{"formula": "Ba2TiRuO6", "sg": "Amm2, orthorhombic", "xc": "PBE", "unit-cell parameter a [Å]": 8.106, "b [Å]": 5.685, "c-axis length [Å]": 5.691, "theoretical density [g/cm³]": 6.580, "mean distance to the closest neighbouring atom [Å]": 2.137, "min. Ba–1NN distance [Å]": 2.820}
{"formula": "CaCeFe2O6", "sg": "R32, rhombohedral", "case": "at 2 GPa", "xc": "PBEsol", "unit-cell parameter a [Å]": 5.359, "c-axis length [Å]": 12.69, "theoretical density [g/cm³]": 6.124, "mean distance to the closest neighbouring atom [Å]": 1.987, "min. O–1NN distance [Å]": 1.901, "maximum distance from O to its first-shell neighbors [Å]": 1.926}
{"formula": "Mo3Si5C8", "sg": "P3m1, trigonal", "xc": "r2SCAN", "unit-cell parameter a [Å]": 3.102, "c-axis length [Å]": 21.73, "theoretical density [g/cm³]": 4.808, "mean distance to the closest neighbouring atom [Å]": 1.918, "min. Si–1NN distance [Å]": 1.873, "maximum distance from Si to its first-shell neighbors [Å]": 1.953}
{"formula": "TiSi2C3", "sg": "I-4m2, tetragonal", "case": "+2% biaxial strain in the (001) plane", "xc": "PBE", "unit-cell parameter a [Å]": 3.228, "c-axis length [Å]": 13.45, "theoretical density [g/cm³]": 3.321, "mean distance to the closest neighbouring atom [Å]": 1.942, "min. Ti–1NN distance [Å]": 2.038, "maximum distance from Ti to its first-shell neighbors [Å]": 2.038}
{"formula": "ordered Ge1.5Si1.5N4", "sg": "P-6, hexagonal", "case": "at 5 GPa", "xc": "PBE", "unit-cell parameter a [Å]": 7.820, "c-axis length [Å]": 2.993, "theoretical density [g/cm³]": 4.339, "mean distance to the closest neighbouring atom [Å]": 1.763, "min. Si–1NN distance [Å]": 1.731, "maximum distance from Si to its first-shell neighbors [Å]": 1.753}
{"formula": "Mg3Mn2O7", "sg": "Cmc2_1, orthorhombic", "xc": "PBE+U", "unit-cell parameter a [Å]": 17.70, "b [Å]": 5.052, "c-axis length [Å]": 5.265}
{"formula": "InAlPSb", "sg": "Pmm2", "case": "at 1 GPa", "xc": "PBEsol", "unit-cell parameter a [Å]": 5.222, "b [Å]": 5.210, "c-axis length [Å]": 3.135, "theoretical density [g/cm³]": 5.734, "mean distance to the closest neighbouring atom [Å]": 2.688, "min. In–1NN distance [Å]": 2.661}
{"formula": "LuNiAs", "sg": "Cmcm, orthorhombic", "xc": "PBE", "unit-cell parameter a [Å]": 4.027, "b [Å]": 6.955, "c-axis length [Å]": 7.439}
{"formula": "ordered W0.5Mo0.5Se2", "sg": "C2/m, monoclinic", "xc": "PBE+D3(BJ)", "unit-cell parameter a [Å]": 26.13, "b [Å]": 3.280, "c-axis length [Å]": 5.682, "theoretical density [g/cm³]": 8.323, "mean distance to the closest neighbouring atom [Å]": 2.531, "cell angle beta (conventional cell) [°]": 102.6}
{"formula": "Ba4Ti2PtO10", "sg": "Cmce, orthorhombic", "xc": "PBEsol", "unit-cell parameter a [Å]": 5.742, "b [Å]": 13.27, "c-axis length [Å]": 13.04, "theoretical density [g/cm³]": 6.684, "mean distance to the closest neighbouring atom [Å]": 2.105, "min. O–1NN distance [Å]": 1.784, "lab value": "a = 5.77, b = 13.33, c = 13.09 Å (on the paper's own axes)"}
{"formula": "SnMoS2Se2", "sg": "Cm", "xc": "rVV10", "unit-cell parameter a [Å]": 13.24, "b [Å]": 3.608, "c-axis length [Å]": 6.844, "theoretical density [g/cm³]": 5.097, "mean distance to the closest neighbouring atom [Å]": 2.502, "cell angle beta (conventional cell) [°]": 119.5}
{"formula": "HfTiO4", "sg": "Pc", "case": "+1% biaxial strain in the (001) plane", "xc": "PBE", "unit-cell parameter a [Å]": 5.026, "b [Å]": 5.034, "c-axis length [Å]": 5.324, "theoretical density [g/cm³]": 7.219, "mean distance to the closest neighbouring atom [Å]": 1.932, "min. O–1NN distance [Å]": 1.850, "lab value": "unstrained HfTiO4 (Pbcn): density = 7.21 g/cm³"}
{"formula": "MoPdGe", "sg": "P4/nmm", "xc": "r2SCAN", "unit-cell parameter a [Å]": 3.777, "c-axis length [Å]": 6.680, "theoretical density [g/cm³]": 9.585, "mean distance to the closest neighbouring atom [Å]": 2.586}
{"formula": "Cs4HfZrI12", "sg": "R-3m", "case": "-1% biaxial strain in the (10-10) plane", "xc": "PBEsol", "unit-cell parameter a [Å]": 8.183, "c-axis length [Å]": 39.49, "theoretical density [g/cm³]": 5.101, "mean distance to the closest neighbouring atom [Å]": 3.101, "min. I–1NN distance [Å]": 2.824, "maximum distance from I to its first-shell neighbors [Å]": 2.848}
{"formula": "CsGaOSe", "sg": "Pmm2, orthorhombic", "case": "at 4 GPa", "xc": "PBEsol", "unit-cell parameter a [Å]": 3.314, "b [Å]": 3.831, "c-axis length [Å]": 7.228, "theoretical density [g/cm³]": 5.386, "mean distance to the closest neighbouring atom [Å]": 2.243, "min. O–1NN distance [Å]": 1.922}
{"formula": "ordered Ge0.75Si0.25", "sg": "C2/m, monoclinic", "xc": "PBEsol", "unit-cell parameter a [Å]": 14.71, "b [Å]": 3.950, "c-axis length [Å]": 6.834, "theoretical density [g/cm³]": 4.643, "mean distance to the closest neighbouring atom [Å]": 2.406, "cell angle beta (conventional cell) [°]": 117.6}
{"formula": "CaGaGeH", "sg": "P3m1, trigonal", "xc": "PBE", "unit-cell parameter a [Å]": 4.166, "c-axis length [Å]": 4.812, "theoretical density [g/cm³]": 4.213, "lab value": "a = 4.151, c = 4.8 Å (diffraction)"}
{"formula": "Ga6AsSb5", "sg": "Cm, monoclinic", "case": "-1% biaxial strain in the (001) plane", "xc": "r2SCAN", "unit-cell parameter a [Å]": 18.42, "b [Å]": 4.249, "c-axis length [Å]": 8.623, "theoretical density [g/cm³]": 5.570, "mean distance to the closest neighbouring atom [Å]": 2.579, "min. Ga–1NN distance [Å]": 2.479}
{"formula": "K2NiSn2O6", "sg": "C2221", "xc": "PBE+U", "unit-cell parameter a [Å]": 6.774, "b [Å]": 10.84, "c-axis length [Å]": 11.37}
{"formula": "ordered SnSe0.5Te0.5", "case": "two-dimensional (2D) nanosheet", "xc": "PBEsol", "unit-cell parameter a [Å]": 4.354, "b [Å]": 8.680, "mean distance to the closest neighbouring atom [Å]": 2.786, "thickness between the outermost atoms [Å]": 3.206}
{"formula": "TiNbCo4Al2", "sg": "Pmm2", "xc": "PBEsol", "unit-cell parameter a [Å]": 3.649, "b [Å]": 3.843, "c-axis length [Å]": 7.154, "theoretical density [g/cm³]": 7.125, "mean distance to the closest neighbouring atom [Å]": 2.472}
{"formula": "LaYO3", "sg": "P3m1, trigonal", "case": "+1.2% biaxial strain in the (0001) plane", "xc": "PBE", "unit-cell parameter a [Å]": 3.858, "c-axis length [Å]": 5.966, "theoretical density [g/cm³]": 5.956, "mean distance to the closest neighbouring atom [Å]": 2.335, "min. Y–1NN distance [Å]": 2.213, "maximum distance from Y to its first-shell neighbors [Å]": 2.266}
{"formula": "ZrTaNbN3", "sg": "Imm2, orthorhombic", "case": "-1.2% biaxial strain in the (001) plane", "xc": "r2SCAN", "unit-cell parameter a [Å]": 3.108, "b [Å]": 4.388, "c-axis length [Å]": 9.736, "theoretical density [g/cm³]": 10.18, "mean distance to the closest neighbouring atom [Å]": 2.183, "min. N–1NN distance [Å]": 2.150}
{"formula": "Sc3NiSi3", "sg": "C2/m, monoclinic", "xc": "PBE", "unit-cell parameter a [Å]": 9.831, "b [Å]": 3.981, "c-axis length [Å]": 12.81, "cell angle beta (conventional cell) [°]": 110.3}
{"formula": "α-Zr", "sg": "P63/mmc", "xc": "PBEsol", "unit-cell parameter a [Å]": 3.179, "c-axis length [Å]": 5.112, "theoretical density [g/cm³]": 6.770, "mean distance to the closest neighbouring atom [Å]": 3.147, "lab value": "a = 3.231 Å (α, hP2), density = 6.51 g/cm³ (hexagonal, 298 K)"}
{"formula": "Co3NiSiGe", "sg": "Pm, monoclinic", "case": "+4.5% biaxial strain in the (010) plane", "xc": "PBE", "unit-cell parameter a [Å]": 5.223, "b [Å]": 3.602, "c-axis length [Å]": 7.505, "theoretical density [g/cm³]": 7.908, "mean distance to the closest neighbouring atom [Å]": 2.352, "min. Si–1NN distance [Å]": 2.299}
{"formula": "PbSrHf2O6", "sg": "Pmm2", "xc": "PBE", "unit-cell parameter a [Å]": 4.148, "b [Å]": 8.319, "c-axis length [Å]": 4.213, "theoretical density [g/cm³]": 8.543, "mean distance to the closest neighbouring atom [Å]": 2.166}
{"formula": "GeSc2Se2Te2", "sg": "Imm2", "case": "-2% uniaxial strain along [001]", "xc": "PBE", "unit-cell parameter a [Å]": 5.673, "b [Å]": 5.824, "c-axis length [Å]": 11.15, "theoretical density [g/cm³]": 5.189, "mean distance to the closest neighbouring atom [Å]": 2.704, "min. Te–1NN distance [Å]": 2.825}
{"formula": "ordered Sn0.5Ge0.5", "sg": "P6_3mc, hexagonal", "case": "+2.4% biaxial strain in the (11-20) plane", "xc": "PBE", "unit-cell parameter a [Å]": 4.455, "c-axis length [Å]": 7.364, "theoretical density [g/cm³]": 5.117, "mean distance to the closest neighbouring atom [Å]": 2.708, "min. Ge–1NN distance [Å]": 2.708, "maximum distance from Ge to its first-shell neighbors [Å]": 2.747}
{"formula": "AlN", "sg": "P6_3/mmc, hexagonal", "case": "at 1.5 GPa", "xc": "r2SCAN+rVV10", "unit-cell parameter a [Å]": 3.097, "c-axis length [Å]": 6.962, "theoretical density [g/cm³]": 2.354, "mean distance to the closest neighbouring atom [Å]": 1.788, "avg. NN distance at the Al site (3 neighbors) [Å]": 1.788, "lab value": "AlN (graphite-like (g-AlN), P63/mmc): a = 3.08 Å (film, few-monolayer epitaxial layer on nitrided Si(111)); AlN (phase not stated) at ambient pressure: density = 3.26 g/cm³ (298 K, hexagonal)"}
{"formula": "GaTaAs2Br2", "sg": "Pm, monoclinic", "case": "at 0.5 GPa", "xc": "PBE+D3(BJ)", "unit-cell parameter a [Å]": 5.812, "b [Å]": 3.585, "c-axis length [Å]": 6.526, "theoretical density [g/cm³]": 6.865, "mean distance to the closest neighbouring atom [Å]": 2.591, "min. Ta–1NN distance [Å]": 2.543}
{"formula": "W2MoO9", "sg": "Cmmm", "case": "+0.75% uniaxial strain along [001]", "xc": "PBEsol", "unit-cell parameter a [Å]": 7.404, "b [Å]": 12.79, "c-axis length [Å]": 3.831, "theoretical density [g/cm³]": 5.562, "mean distance to the closest neighbouring atom [Å]": 1.904, "min. O–1NN distance [Å]": 1.896}